Calculated properties

Compound; Symmetry; System; Theory; Remark; Calculated band gap [eV]; experimental value
ordered W₀.₅Mo₀.₅S₂; -; free-standing 2D crystal, using the WMoSe₄ cell parameters; DFT-PBE; -; 0.8; -
CdO₄SnZn; Pmma; -; DFT-PBE; -; 0.4; -
CoNbSe₄; P6̄m2; -; vdW-DF-C09; -; 0.0; -
rock-salt CsCl; Fm-3m; -; HSE06@PBE; -; 6.3; CsCl (Pm-3m): band gap 8.3 eV
In₄NP₃; P4̄3m; -; optB88-vdW; -; 0.0; -
Sn2GeSiO8; Cmmm; +1.5% uniaxial strain along [010]; HSE06@PBE; -; 3.2; -
WCo2; P-3m1; on the lattice of FeCo2; DFT-PBEsol; -; 0.0; -
WS2; -; sheet, -1.5% biaxial strain in its plane; DFT (LDA); -; 1.9; -
Hf₂N₅Ta₃; R3̄m; -; RPBE; -; 0.0; -
As₃Br₃P₂Ti₂; Cm; using the Ti₂P₂As₃I₃ cell parameters; DFT (LDA); -; 0.0; -
Ag₃AuIn₂; P6̄m2; +3.6% biaxial strain parallel to (0001); PBEsol+D3(BJ); -; 0.0; -
ordered Sc₀.₅Al₀.₅N; P3m1; -; rSCAN; -; 3.6; -
Ta6CN2; P312; -; AM05; -; 0.0; -
O₃SrZr; Pm3̄m; using the SrTiO₃ cell parameters; DFT-PBEsol; -; 3.4; -
B-O₅Ta₂; -; shear strain of +4.5% between the [001] and [010] directions; HSE06@PBE; -; 5.0; unstrained O5Ta2 (phase not stated): band gap 4.2 eV (300 K)
AlAsTi; Fdd2; +2.4% biaxial strain parallel to (001); MS2; -; 0.0; -
K4PCl; P-6m2; -; DFT-HSE06; -; 1.0; -
COSnSr; P3m1; -; HSE06@PBE; -; 1.3; -
Mo₃NbS₈; P6̄m2; -; PBEsol+D3(BJ)-ATM; -; 0.0; -
CdHgSTe; P3m1; -0.8% biaxial strain parallel to (0001); revPBE; -; 0.0; -
SnZnS2; R3m; -; HSE06@PBE; -; 1.6; -
TiRe; Cmmm; -; PBE+SOC; -; 0.0; -
Ti2VC2N; I4mm; -; PW91; -; 0.0; -
C15 Laves phase BaPd₂; -; +1.6% biaxial strain parallel to (001); RPBE; -; 0.0; -
ordered GaP₀.₂As₀.₈; R3m; +1% biaxial strain parallel to (0001); DFT-PBE; -; 0.3; unstrained GaP0.2As0.8 (alloy, F-43m): band gap 1.65 eV (300 K, direct, electroreflectance)
BiSbSe₃; -; free-standing 2D crystal; HSE06@PBE; -; 1.0; -
CaCdSi2O6; C2/c; -; PBE0@PBE; -; 6.2; -
Pb₂Se₃Sn₄Te₃; P2/m; -3.6% biaxial strain parallel to (001); DFT-PBEsol; -; 0.0; -
Ba₂O₆SnZr; I4/m; using the Sr₂ZrSnO₆ cell parameters; HSE06@PBE; -; 6.5; unstrained BaZr0.5Sn0.5O3 (alloy, Pm-3m): band gap 4.2 eV (UV-vis diffuse reflectance at room temperature)
tetragonal O₃PbTi; -; -; GW (G₀W₀@PBE); doubtful: the step to a band edge, which was taken from another method's bands, may not hold here; 3.8; -
SnSi2O6; C222; on the lattice of GeSi2O6; HSE06@PBE; -; 5.1; -
ordered K₀.₅Na₀.₅Cl; P3̄m1; under biaxial strain of +1.5% in the (0001) plane, other dimensions fixed; TASK; -; 8.5; -